Simulation summary

Formula	Symmetry	Case	Method	Remark	Result	measured
ordered Sn0.5Si4.5C	P3	+2% biaxial strain in the (0001) plane	GLLB-SC	-	electron effective mass 0.31 electron masses	-
carbon	-	freestanding sheet, -1.6% biaxial strain in its plane	AM05	-	work function 4.32 eV	-
Hf2Si3C5	P3m1	-	DFT (PBEsol)	-	volume 12.4 Å³ per atom	-
Ge	-	sheet	GFN1-xTB (tight binding)	-	density of states within about 0.2 eV of the Fermi level 0.112 states/eV per atom	-
γ-Ca2SiO4	Pnma	-3% biaxial strain in the (001) plane	CHGNet 0.3.0 (machine-learned potential)	-	volume 13.6 Å³ per atom	unstrained Ca2SiO4 (Pnma): volume = 13.81 Å³/atom (diffraction)
In2O3	Pnma	-	HSE06@PBE	-	theoretical band gap 0.59 eV	In2O3 (bixbyite, Ia-3): optical gap = 3.71 eV
Ba3Sn2As4	P21/c	+2.4% uniaxial strain along [001]	DFT (LDA)	-	theoretical smallest direct gap 0.686 eV	-
cubic calcium titanate	Pm-3m	at 16 GPa	GW (G0W0 from PBE)	-	theoretical smallest direct gap 3.985 eV	CaTiO3 (orthorhombic perovskite, Pnma) at ambient pressure: smallest direct gap = 3.5 eV (Gamma-Gamma, approximate)
zirconium tantalum silicide (ZrTa3Si4)	Pmm2	at 3 GPa	RPBE	doubtful: the cell's symmetry or starting geometry may have kept it from a lower structure	density of states within about 0.2 eV of the Fermi level 0.432 states/eV per atom	-
tantala	Pmmn	-0.75% uniaxial strain along [010]	DFT (PBE)	-	lattice constant a 3.884 Å; lattice constant b 13.03 Å; lattice constant c 3.911 Å; density 7.416 g/cm³; mean distance to the nearest neighbour 1.918 Å; shortest distance from Ta to its first shell of neighbours 1.875 Å	unstrained Ta2O5 (rhombic): density = 8.2 g/cm³
ReSSe	P-3m1	on the lattice of WSSe	LDA (VWN)	-	density of states within about 0.2 eV of the Fermi level 0.691 states/eV per atom	-
InGa2As2Bi	P3m1	-	DFT (PBE)	-	volume 28.8 Å³ per atom	-
MgZn4O5	I-4m2	-	LAK	-	theoretical band gap 1.78 eV	Mg0.2Zn0.8O (wurtzite, P63mc): band gap = 3.58 eV (film, 300 K, UV-Vis transmittance and reflectance)
GeSi2N4	Pm	-2% biaxial strain in the (001) plane	GFN1-xTB (tight binding)	-	hole mass (harmonic mean over directions) 1.998 m_e; energy relative to the unstrained cell 9.265 meV/atom; mean in-plane stress, positive in tension -6.372 GPa	-
hafnium niobium nitride (HfNbN2)	C2/m	-	rSCAN	-	density of states within about 0.4 eV of the Fermi level 0.318 states/eV per atom	-
Ga5AlAs6	Cm	-	revPBE+D3	-	hole mass (harmonic mean over directions) 0.093 m_e	-
M'-yttrium tantalate	P2/c	started as Pc	WC	doubtful: it includes the strain energy of another functional's geometry	formation energy -3.34 eV per atom	formation enthalpy = -2067 kJ/mol (M' monoclinic, powder, 298 K, oxide melt solution calorimetry with literature oxide enthalpies)
rutile tin dioxide	-	-	DFT (PBEsol)	without LO-TO splitting	highest zone-center phonon 733 cm⁻¹	highest zone-centre phonon = 773 cm⁻¹ (rutile (cassiterite), Raman)
Hf4AuAgAl6 intermetallic	C2/m	-1% biaxial strain in the (001) plane	MACE-MPA-0 (machine-learned potential)	-	volume 17.4 Å³ per atom	-
ordered In0.5Ga0.5P	P3m1	P3m1 order with 50% unlike pairs	DFT (LDA)	-	volume 22.1 Å³ per atom	-
Si2CGe	I-42d	+2% biaxial strain in the (001) plane, other dimensions held	DFT (r2SCAN)	doubtful	energy relative to the unstrained cell 11.35 meV/atom	-
wurtzite gallium phosphide	-	-	DFT (PBEsol)	-	formation energy -0.40 eV per atom	GaP (cubic, F-43m): formation enthalpy = -102.5 kJ/mol (298 K)
cesium manganese mercury fluoride (Cs2MnHgF6)	I4/mmm	-	PBE+U	-	magnetic moment 0.00 μB per atom	-
ReTaS2Se2	P3m1	-	vdW-DF-C09	-	magnetic moment 0.02 μB per atom	-
Si8C7Ge	Pm	+1% biaxial strain in the (001) plane	PBE+D3(BJ)	-	theoretical band gap 0.00 eV	-
Cs4F2ICl	P4/mnc	-	DFT (LDA)	-	electron effective mass 0.57 electron masses	-
InBiSe2Te	R3m	-	PBE+D3(BJ)	-	volume 28.5 Å³ per atom	-
AlInAsSb	Pmm2	-	DFT (PBE)	doubtful: the gap is so narrow that the bands may be crossed or inverted	theoretical band gap 0.09 eV	-
1T-TiSe2	P-3m1	-	DFT (PBE)	-	density of states within about 0.2 eV of the Fermi level 0.310 states/eV per atom	-
Cu4V3MnO8	R-3m	-	PBE+U	-	lattice constant a 6.151 Å; lattice constant c 15.37 Å	-
ordered Mg0.5Zn0.5O	R-3m	+1.2% biaxial strain in the (0001) plane	DFT (PBEsol)	-	strain normal to the (0001) plane -0.744 %	-
tantalum tungsten molybdenum carbide (TaW2Mo2C5)	P3m1	at 6 GPa	WC	-	theoretical band gap 0.00 eV	-